Calculated properties

Q: What does r2SCAN+D4 give for BiSbTe3 [R-3m]?
A: The mean atomic volume is 34.1 Å3/atom.

Q: What does DFT-PBEsol give for Hg5STe4 [Imm2]?
A: The mean atomic volume is 32.6 Å3/atom.

Task: estimate the DFT-PBEsol result for Si5GeN8 [Pm].
Answer: mean atomic volume 10.8 Å3/atom

Task: estimate the PET-OMAD-S (machine-learned potential) result for Ga4Te5S [P1].
Answer: mean atomic volume 29.2 Å3/atom

Q: What does PW91 give for Ba2SO5 [C2/m]?
A: The mean atomic volume is 18.3 Å3/atom.

Task: estimate the r2SCAN+D4 result for KAuS [Cmcm].
Answer: mean atomic volume 26.8 Å3/atom
In the lab, it shows a volume of 26.89 Å³/atom (diffraction).

Q: What does optB88-vdW give for Pt2HgTe3 [P-3m1]?
A: The mean atomic volume is 25.7 Å3/atom.

Q: What does PET-OMAD-S (machine-learned potential) give for SnSiGe2 [I-42d]?
A: The mean atomic volume is 24.5 Å3/atom.

Task: estimate the DFT-PBE result for Al4PSbAs2 [Cm].
Answer: mean atomic volume 24.4 Å3/atom

Task: estimate the DFT-PBE result for ZnZrO3 [C2/m].
Answer: mean atomic volume 13.7 Å3/atom

Q: What does SevenNet-0 (machine-learned potential) give for ScTiN2 [P4/mmm]?
A: The mean atomic volume is 10.5 Å3/atom.

Q: What does DFT-PBE give for zinc-blende AlP [F-43m]?
A: The mean atomic volume is 20.9 Å3/atom.